rev-vdW-DF2 run on hexagonal ScPSe2Te2 [P-6m2] finished: average volume per atom = 25.5 Å³/atom
PBE run on orthorhombic Zr3GeO8 [Pmmm], +1% uniaxial strain along [010] finished: average volume per atom = 12.4 Å³/atom [experimental value: unstrained Zr3GeO8 (I-42m): volume 10.91 Å³/atom (diffraction)]
PBEsol run on orthorhombic Hf3SnO8 [Pmmm] finished: average volume per atom = 10.7 Å³/atom
PBE+D3(BJ) run on hexagonal MnVS4 [P-6m2] finished: average volume per atom = 15.9 Å³/atom
PET-OMat-S (machine-learned potential) run on trigonal Cd2ZnTe3 [P3m1] finished: average volume per atom = 34.1 Å³/atom
GFN1-xTB (tight binding) run on trigonal Ge7SiC8 [P3m1] finished: average volume per atom = 13.2 Å³/atom
r2SCAN run on hexagonal nickel monoaluminide [P-6m2] finished: average volume per atom = 12.2 Å³/atom [experimental value: NiAl (Pm-3m): volume 11.96 Å³/atom (diffraction)]
optB88-vdW run on orthorhombic NbAg [Cmmm] finished: average volume per atom = 17.6 Å³/atom